Simulation summary

Task: estimate the hybrid DFT (HSE06) result for ordered Hf0.5Zr0.5O2 (P-4m2) (-3% isotropic strain within the (100) plane).
Answer: calculated smallest direct gap 5.888 eV

In experiments on LiF (Fm-3m), the band gap is 13.6 eV (direct, at zone centre).
Q: What does PBE0@PBE give for LiF (Fm-3m)?
A: The calculated smallest direct gap is 12.32 eV.

Q: What does AM05 give for LiBeAs (P4/nmm) (on the lattice of LiCoAs)?
A: The calculated smallest direct gap is 1.226 eV.

Q: What does PBE0@PBE give for a freestanding sheet of Al4TeSe2S (uniaxially strained in-plane by +1%, normal to a shortest lattice vector)?
A: The calculated smallest direct gap is 2.902 eV.

In the lab, InP (P63mc) shows a band gap of 1.42 eV (nanostructure, 300 K, photoluminescence).
Q: What does MS2 give for InP (P63mc) (keeping the InAs lattice)?
A: The calculated smallest direct gap is 0.519 eV.

Experiment gives unstrained Sc2O3 (Ia-3) a band gap of 5.9 eV (single crystal).
Task: estimate the DFT (PBE) result for Sc2O3 (C2/m) (-3.6% [001] uniaxial strain).
Answer: calculated smallest direct gap 3.842 eV

Q: What does DFT (PBE) give for mullite-type Al4Bi2O9 (+2% isotropic strain within the (001) plane)?
A: The calculated smallest direct gap is 2.867 eV.

Q: What does DFT (PBE) give for a freestanding sheet of PbS?
A: The calculated smallest direct gap is 1.647 eV.

Q: What does PBE0 give for Cu2GeO2 (C2/c)?
A: The calculated smallest direct gap is 3.338 eV.

Q: What does HSE03 give for AlIn5P5As (P3m1) (+0.8% [1-100] uniaxial strain)?
A: The calculated smallest direct gap is 1.109 eV.

Task: estimate the TPSS result for 1T-HfS2 (P-3m1) (+0.8% isotropic strain within the (0001) plane).
Answer: calculated smallest direct gap 1.886 eV

Q: What does DFT (r2SCAN) give for Sn2RbTlI6 (P4/mmm) (keeping the CsRbSn2I6 lattice)?
A: The calculated smallest direct gap is 0.640 eV.